At the AFQMC level, CsAsH4 [C2] shows an atomization energy per atom of 2.191 eV/atom.
At the GGA-PBEsol level, Ga2Al4P3As3 [Pm] (under biaxial strain of -0.5% in the (001) plane) shows a calculated Eg (direct) of 1.242 eV.
At the GGA-PBEsol level, Li2CrBr4 [C2/m] (using the Li2CrCl4 cell parameters) shows a density of states N(E) averaged over approximately EF ± 0.4 eV of 0.235 states/eV per atom and a largest atomic spin magnetic moment of 3.561 Bohr magnetons.
According to PBE0, Mg2SiS4 [P-3m1] (+1% uniaxial strain along [11-20]) has a calculated Eg (direct) of 4.067 eV.
According to r²SCAN, Cs2RbRhO6 [Fm-3m] (under biaxial strain of -1% in the (001) plane) has a calculated energy gap of 0.0 eV.
According to r²SCAN, Pt10PbSi [Pmmm] has a formation energy from the elements of -0.1 eV/atom.
At the r²SCAN level, Cu2Pt [P-3m1] shows a density of states N(E) averaged over approximately EF ± 0.2 eV of 0.336 states/eV per atom, a mean Fermi velocity ⟨vF⟩ of 8.779 10⁵ m/s, a modulus of rigidity (Hill average) of 70.02 GPa, a Young's modulus E in the Hill approximation of 187.5 GPa, an elastic stiffness c11 of 328.2 GPa and an elastic stiffness c12 of 137.4 GPa.
At the LDA level, TaMoSi2C4 [P3m1] shows a calculated energy gap of 0.0 eV.
According to GLLB-SC, SO2 [Aea2] has a direction-averaged hole mass mh (harmonic mean) of 2.368 mₑ.
At the GGA-PBEsol level, C24H56BiI9N4 [P-1] (+3% uniaxial deformation along [010], cell otherwise fixed) shows a total energy per atom referenced to zero strain of 0.201 meV atom⁻¹ and an applied uniaxial stress (σ > 0 for tension) of 0.188 GPa.
According to r²SCAN, Ta3Ru3Pd2 [Pmmm] (under biaxial strain of -0.75% in the (100) plane) has a mean atomic volume of 15 Å^3/atom.
At the GGA-PBEsol level, Sb4AlP5 [I-4m2] shows a formation energy from the elements of 0.2 eV/atom.
At the GGA-PBEsol level, ordered Mg0.5Cd0.5S [P-4m2] (using the MgCdSe2 cell parameters) shows a bulk modulus K of 31 GPa.
At the r²SCAN+D3(BJ) level, C8H6Br4 [P-1] shows an a-axis length of 4.305 Å, a unit-cell parameter b of 7.375 Å, a lattice parameter c of 8.751 Å, a ρ_calc of 2.665 g/cm^3 and a mean nearest-neighbour (NN) spacing of 1.343 Å. In experiments on it, a = 4.354, b = 7.367, c = 8.714 Å (single crystal, 100 K, single-crystal X-ray diffraction, on the paper's own axes).
According to DD-r²SCANH, CsCrS2O8 [P-3] has a calculated energy gap of 7.3 eV.
At the r²SCAN-L level, TiRhCu4 [F-43m] shows a formation energy from the elements of -0.2 eV/atom.
At the GGA-PBEsol level, ZrVS2 [Pmma] (using the ZrTiS2 cell parameters) shows a density of states N(E) averaged over approximately EF ± 0.2 eV of 0.786 states/eV per atom, a spin polarization P close to the Fermi level of 21.95 % and a largest atomic spin magnetic moment of 0.507 Bohr magnetons.
At the GGA-PBEsol level, V2MoO6 [P-31m] (using the Nb2MoO6 cell parameters) shows a density of states N(E) averaged over approximately EF ± 0.2 eV of 0.405 states/eV per atom, a spin polarization P close to the Fermi level of 87.33 % and a largest atomic spin magnetic moment of 1.417 Bohr magnetons.
At the optB86b-vdW level, Cr5B3 [I4/mcm] (under biaxial strain of +0.75% in the (001) plane) shows a density of states N(E) averaged over approximately EF ± 0.4 eV of 0.835 states/eV per atom.
According to HSE, SrSbAsO6 [P312] has a calculated energy gap of 5.0 eV.
At the LDA level, Hf2SnS2Se4 [P3m1] (at 1 GPa) (remark: doubtful: the gap is so narrow that the bands may be inverted) shows a direction-averaged hole mass mh (harmonic mean) of 0.246 mₑ.
At the MS-PBEl level, ordered InTeCl0.5Br0.5 [Cm] (remark: doubtful: it includes the strain energy of another functional's geometry) shows a formation energy from the elements of -0.6 eV/atom.
At the MACE-MPA-0 (machine-learned potential) level, Rh4NiAuZn6 [I4/mmm] shows a mean atomic volume of 14 Å^3/atom.
According to r²SCAN+rVV10, CBr2O4 [Pna2_1] has a formation energy from the elements of -0.4 eV/atom.
According to mBEEF, TaTcIrIn [P4_2/mmc] has a calculated energy gap of 0.0 eV.
According to HSE, Rb2TiWN4 [I-4] has a mean atomic volume of 19 Å^3/atom.
At the r²SCAN+rVV10 level, TaMoCN [P3m1] shows a calculated energy gap of 0.0 eV.
According to rSCAN, Pt2Ag [Cmcm] (remark: doubtful: it includes the strain energy of another functional's geometry) has a formation energy from the elements of 0.0 eV/atom.
According to r²SCAN, CuHg2InS4 [Cm] ((100)-plane biaxial strain: -3.6%, cell clamped out of plane) (remark: doubtful: the gap is so narrow that the bands may be crossed or inverted) has a calculated Eg (direct) of 0.027 eV.
At the PET-OMat-S (machine-learned potential) level, Ag2Cu3NiSn2 [Pm] shows a formation energy from the elements of 0.0 eV/atom.
At the GGA-PBEsol level, Pt4Ni3 [R3] (no spin) shows a mean atomic volume of 13 Å^3/atom.
According to r²SCAN-L, V6O [P-31m] has a calculated energy gap of 0.0 eV.